Calculated properties

According to MACE-MPA-0 (machine-learned potential), CdMgGa4O8 (space group F-43m) has a G_H of 62.15 GPa, an E_VRH of 164.4 GPa, a c11 of 200.6 GPa, a c12 of 131.8 GPa, a c44 of 92.37 GPa and a ν (Hill average) of 0.323.
At the SevenNet-l3i5 (machine-learned potential) level, MoHfCN (space group P4/mmm) shows a heat of formation of -0.6 eV atom⁻¹.
According to DFT-PBE, TiTaCSi (space group R3m) (P = 3 GPa) has an a of 3.061 Å, a cell parameter along the c axis of 19.87 Å, a D_calc of 8.310 g/cm^3, a mean nearest-neighbor separation of 2.280 Å, a smallest first-neighbour distance of silicon of 2.744 Å and a longest Si bond length in the first coordination shell of 3.061 Å.
At the DFT-PBEsol level, MgCo3O4 (space group P2/m) (uniaxially strained by -2.4% along [010]) shows a density of electronic states g(E) within roughly 0.4 eV on either side of the Fermi level of 0.689 states/eV per atom, a largest on-site spin moment of 2.344 Bohr magnetons, an energy relative to the unstrained structure of 3.278 meV atom⁻¹ and a uniaxial stress (+ tensile, − compressive) of -5.202 GPa.
According to DFT (LDA), W2MoS6 (space group P3m1) ((0001) biaxial strain, ε = +3%) has an energy relative to the unstrained structure of 27.09 meV atom⁻¹ and a mean in-plane stress (negative in compression) of 8.398 GPa.
At the rev-vdW-DF2 level, Hf2TaSe6 (space group P-3m1) ([11-20]–[1-100] shear strain: +6.75%) shows a density of electronic states g(E) within roughly 0.2 eV on either side of the Fermi level of 0.301 states/eV per atom, an energy relative to the unstrained structure of 16.05 meV atom⁻¹ and a shear component of the stress tensor of 3.204 GPa.
At the r²SCAN+rVV10 level, WNbCN (space group Pm) shows a density of electronic states g(E) within roughly 0.2 eV on either side of the Fermi level of 0.474 states/eV per atom.
At the DFT-PBE level, EuCdSTe (space group R3m) shows a lowest zone-center optical phonon frequency (negative if imaginary) of 43.72 cm-1.
At the PET-OMat-S+D3(BJ) (machine-learned potential) level, Li2TaSbO6 (space group R3) shows a c44 of 133.3 GPa, a ν (Hill average) of 0.202, a polycrystalline longitudinal sound velocity of 6.676 km s⁻¹, a speed of sound (shear waves, polycrystal) of 4.080 km s⁻¹ and a θ_D^el of 613.1 K.
At the DFT-r2SCAN level, AlWMo2 (space group P2/m) ((100) biaxial strain, ε = +1.6%) shows a V/N of 16 Å3/atom.
According to DFT-r2SCAN, Na2NiAlF7 weberite (remark: doubtful) has an electron effective mass m* of 5.06 m₀.
At the DFT-PBE level, YTaO4 (space group P-4m2) (remark: doubtful: it includes the strain energy of another functional's geometry) shows a heat of formation of -3.1 eV atom⁻¹. As measured, YTaO4 (M' monoclinic, P2/c) has a formation enthalpy of -2067 kJ/mol (powder, 298 K, oxide melt solution calorimetry with literature oxide enthalpies).
At the DFT (LDA) level, ordered IrGe0.25Si0.75 (space group R3) (remark: doubtful: it includes the strain energy of another functional's geometry) shows a heat of formation of -0.5 eV atom⁻¹.
At the DFT-PBEsol level, a 2D slab of ordered W0.5Mo0.5Te2 (ε_biax = +2% in plane) (remark: doubtful) shows a density of electronic states g(E) within roughly 0.2 eV on either side of the Fermi level of 0.182 states/eV per atom.
According to DFT (LDA), CaPbTe2 (space group P4/mmm) ((001) biaxial strain, ε = +2.4%) has an electron effective mass m* of 0.13 m₀.
At the DFT-r2SCAN level, wurtzite InAs (space group P63mc) (remark: doubtful: the gap is so narrow that the bands may be crossed or inverted) shows a calculated band-gap energy of 0.1 eV. Experiment gives InAs (wurtzite, P63mc) a band gap of 0.44 eV (nanostructure, 300 K, polarized photocurrent spectroscopy).
According to DFT-r2SCAN, Sc3YN (space group Pm-3m) has a V/N of 20 Å3/atom.
According to DFT-PBEsol, InAl3P2As2 (space group Pmm2) has an a of 4.004 Å, a b of 4.016 Å, a cell parameter along the c axis of 11.35 Å, a D_calc of 3.707 g/cm^3 and a mean nearest-neighbor separation of 2.425 Å.
At the DFT-PBE level, TaNbCN (space group P3m1) (biaxially strained by +2.4% in the (0001) plane, cell otherwise fixed) shows a density of electronic states g(E) within roughly 0.2 eV on either side of the Fermi level of 0.670 states/eV per atom, an energy relative to the unstrained structure of 18.81 meV atom⁻¹ and a mean in-plane stress (negative in compression) of 9.149 GPa.
According to DFT-PBE, V2TaNbO8 (space group Immm) (spins alternating (110) planes) has a D_calc of 6.235 g/cm^3 and a mean nearest-neighbor separation of 2.001 Å.
At the HSE06@PBE level, perovskite KTaO3 (uniaxially strained by -4.5% along [111]) shows a calculated band-gap energy of 3.7 eV. Experimentally, unstrained KTaO3 (perovskite, Pm-3m) has a band gap of 3.5 eV (approximate).
According to DFT-PBEsol, Sc5YN6 (space group P4/mmm) has a lowest zone-center optical phonon frequency (negative if imaginary) of 120.5 cm-1.
At the DFT-PBEsol level, Ag5NS4Cl2 (space group Amm2) shows a D_calc of 5.477 g/cm^3, a mean nearest-neighbor separation of 2.207 Å, an a of 7.122 Å, a b of 10.84 Å, a cell parameter along the c axis of 5.911 Å and a mean N-site bond distance (CN = 4) of 1.865 Å.
At the DFT (LDA) level, TiGeO4 (space group P-421m) shows a calculated band-gap energy of 1.3 eV.
According to DFT-PBEsol, ordered Hg0.25Zn0.75S (space group P3m1) has a c33 of 141.3 GPa and a c44 of 23.53 GPa.
At the SevenNet-l3i5 (machine-learned potential) level, Mg2ZrTiO6 (space group P4/mmm) shows a bulk modulus K of 169 GPa.
According to PBE+U, Rb2MnSn2O6 (space group C2221) has a V/N of 20 Å3/atom.
According to DFT (LDA), Ta3VO10 (space group Pm) has a calculated smallest direct gap of 1.669 eV.
At the PET-OMat-S (machine-learned potential) level, CoNiGeSi (space group P21) shows a bulk modulus K of 170 GPa.
According to DFT-PBE, a 2D slab of SnSSe (ε_biax = -1.6% in plane) (remark: doubtful) has an IP of 6.4 eV.
At the PBE+D3(BJ) level, AgSbF2Br2 (space group P4mm) shows an a of 3.877 Å, a cell parameter along the c axis of 8.473 Å, a D_calc of 5.573 g/cm^3, a mean nearest-neighbor separation of 2.483 Å, a smallest first-neighbour distance of antimony of 2.173 Å and a longest Sb bond length in the first coordination shell of 2.173 Å.
At the GW (G₀W₀@LDA) level, TiOF2 (space group P4/mmm) shows a calculated smallest direct gap of 4.182 eV.